Simulation summary

CrTiN$_{2}$ (P4/mmm) by r²SCAN => DOS near E$_{F}$ (about ±0.2 eV) 0.290 states/eV per atom, average band velocity magnitude at E$_{F}$ 6.226 10⁵ m/s, spin polarization P close to the Fermi level -21.80 %, highest spin moment of any atom 2.601 Bohr magnetons
SnNi$_{4}$Nb (F-43m), using the ZrNi$_{4}$Sn cell parameters by rev-vdW-DF2 => DOS near E$_{F}$ (about ±0.2 eV) 0.865 states/eV per atom, spin polarization P close to the Fermi level -23.48 %, highest spin moment of any atom 0.205 Bohr magnetons
ordered Hf$_{0.4}$Ti$_{0.6}$N (R-3m), under biaxial strain of +2% in the (0001) plane by PBE+SOC => DOS near E$_{F}$ (about ±0.2 eV) 0.393 states/eV per atom
body-centered cubic Al by PBE => DOS near E$_{F}$ (about ±0.2 eV) 0.420 states/eV per atom, average band velocity magnitude at E$_{F}$ 16.44 10⁵ m/s
AlCuRbN$_{2}$ (P-4m2), under biaxial strain of +0.5% in the (001) plane by LDA => DOS near E$_{F}$ (about ±0.2 eV) 0.357 states/eV per atom, spin polarization P close to the Fermi level 33.67 %, highest spin moment of any atom 0.319 Bohr magnetons
α-Ti (P63/mmc) by revPBE => DOS near E$_{F}$ (about ±0.2 eV) 1.099 states/eV per atom, average band velocity magnitude at E$_{F}$ 2.718 10⁵ m/s
1T-TiSe$_{2}$ by PBE+D3(BJ) => DOS near E$_{F}$ (about ±0.2 eV) 0.315 states/eV per atom, average band velocity magnitude at E$_{F}$ 4.186 10⁵ m/s, VRH shear modulus G 30.85 GPa, Hill-averaged Young's modulus 75.01 GPa, C$_{11}$ 117.0 GPa, C$_{12}$ 25.55 GPa; vs experimental value: C11 = 120 GPa, C12 = 42 GPa
GaBAsSb (R3m) by r²SCAN => DOS near E$_{F}$ (about ±0.2 eV) 0.337 states/eV per atom, average band velocity magnitude at E$_{F}$ 9.502 10⁵ m/s
rocksalt ZrN, under biaxial strain of +4.5% in the (110) plane by r²SCAN => DOS near E$_{F}$ (about ±0.2 eV) 0.330 states/eV per atom, average band velocity magnitude at E$_{F}$ 10.01 10⁵ m/s, total energy per atom referenced to zero strain 70.36 meV/atom, average in-plane stress (tensile positive) 19.68 GPa
Cd2AgAl (F-43m) by rev-vdW-DF2 => DOS near E$_{F}$ (about ±0.2 eV) 0.389 states/eV per atom
NbTi3Si4 (Pmmm) by PBEsol => DOS near E$_{F}$ (about ±0.2 eV) 0.580 states/eV per atom
WSnSe$_{4}$ (P2/m) by SCAN => DOS near E$_{F}$ (about ±0.2 eV) 0.328 states/eV per atom
ZnMnSeTe (R-3m) by PBE => DOS near E$_{F}$ (about ±0.2 eV) 0.446 states/eV per atom, spin polarization P close to the Fermi level 5.06 %, highest spin moment of any atom 4.758 Bohr magnetons
SnWS$_{2}$Se$_{2}$, two-dimensional structure by PBEsol => DOS near E$_{F}$ (about ±0.2 eV) 0.258 states/eV per atom
Sn$_{2}$Cu$_{3}$Ag$_{3}$ (Pm) by PBEsol => DOS near E$_{F}$ (about ±0.2 eV) 0.236 states/eV per atom
YLu (Pm-3m) by SCAN => DOS near E$_{F}$ (about ±0.2 eV) 1.848 states/eV per atom, average band velocity magnitude at E$_{F}$ 2.853 10⁵ m/s
GaCu (Pm-3m) by PBE+D3(BJ)+SOC => DOS near E$_{F}$ (about ±0.2 eV) 0.348 states/eV per atom, average band velocity magnitude at E$_{F}$ 10.53 10⁵ m/s
SnAgCoMn (F-43m), uniaxial strain ∥ [111]: -0.8% by LDA => DOS near E$_{F}$ (about ±0.2 eV) 0.808 states/eV per atom, average band velocity magnitude at E$_{F}$ 3.486 10⁵ m/s, spin polarization P close to the Fermi level -29.45 %, highest spin moment of any atom 3.256 Bohr magnetons, total energy per atom referenced to zero strain 0.445 meV/atom, uniaxial stress σ (positive in tension) -1.173 GPa
InCo$_{2}$Sb (P2$_{1}$), uniaxial strain ∥ [001]: -1.5% by PBEsol (remark: doubtful: the average over energy may be far from the value at the Fermi level itself, and can even change the other way) => DOS near E$_{F}$ (about ±0.2 eV) 0.606 states/eV per atom
MnNbBaAs$_{2}$ (I-4m2) by optB88-vdW => DOS near E$_{F}$ (about ±0.2 eV) 0.493 states/eV per atom, spin polarization P close to the Fermi level -27.02 %, highest spin moment of any atom 2.629 Bohr magnetons
Ti3Co3Ge2Si (P-6), +3% shear strain between [11-20] and [1-100] by RPBE => DOS near E$_{F}$ (about ±0.2 eV) 0.754 states/eV per atom
ReMo$_{2}$S$_{3}$Se$_{3}$, two-dimensional structure, strained +1% along both in-plane axes by PBE => DOS near E$_{F}$ (about ±0.2 eV) 0.418 states/eV per atom, total energy per atom referenced to zero strain 1.734 meV/atom, mean in-plane stress (σ$_{xx}$ + σ$_{yy}$)/2 (negative in compression) 1.065 N/m
WTi (Cmmm), uniaxial strain ∥ [010]: +3% by PBEsol => DOS near E$_{F}$ (about ±0.2 eV) 1.289 states/eV per atom, average band velocity magnitude at E$_{F}$ 4.232 10⁵ m/s, uniaxial stress σ (positive in tension) 5.809 GPa
ordered Si$_{1.5}$Ge$_{0.5}$Pb (F222) by r²SCAN => DOS near E$_{F}$ (about ±0.2 eV) 0.445 states/eV per atom
PtPdMg2 (C2/m) by PBEsol => DOS near E$_{F}$ (about ±0.2 eV) 0.404 states/eV per atom, average band velocity magnitude at E$_{F}$ 7.247 10⁵ m/s
NiPd (P-6m2), under biaxial strain of +2.25% in the (10-10) plane by PBEsol => DOS near E$_{F}$ (about ±0.2 eV) 1.976 states/eV per atom, average band velocity magnitude at E$_{F}$ 2.190 10⁵ m/s, spin polarization P close to the Fermi level -80.03 %, highest spin moment of any atom 0.850 Bohr magnetons, total energy per atom referenced to zero strain 11.30 meV/atom, average in-plane stress (tensile positive) 6.151 GPa
Bi$_{2}$In$_{2}$Ni$_{3}$ (C2/m) by PBEsol => DOS near E$_{F}$ (about ±0.2 eV) 0.504 states/eV per atom
PtFe$_{7}$ (Cmmm), using the Fe$_{7}$Co cell parameters by optB88-vdW => DOS near E$_{F}$ (about ±0.2 eV) 0.917 states/eV per atom, spin polarization P close to the Fermi level 23.14 %, highest spin moment of any atom 2.503 Bohr magnetons
hcp Cd (P6$_{3}$/mmc) by LAK => DOS near E$_{F}$ (about ±0.2 eV) 0.239 states/eV per atom, average band velocity magnitude at E$_{F}$ 12.69 10⁵ m/s
ordered W$_{0.8}$Mo$_{0.2}$N (P-6m2), +1% strain along [0001], no Poisson relaxation by PBEsol => DOS near E$_{F}$ (about ±0.2 eV) 0.522 states/eV per atom, total energy per atom referenced to zero strain 2.015 meV/atom, uniaxial stress σ (positive in tension) 7.126 GPa
Sn$_{3}$Ag$_{2}$ (P-3m1), uniaxial strain ∥ [11-20]: -2% by vdW-DF => DOS near E$_{F}$ (about ±0.2 eV) 0.442 states/eV per atom
Al$_{3}$Pt (R-3m) by PBEsol => DOS near E$_{F}$ (about ±0.2 eV) 0.293 states/eV per atom, average band velocity magnitude at E$_{F}$ 7.069 10⁵ m/s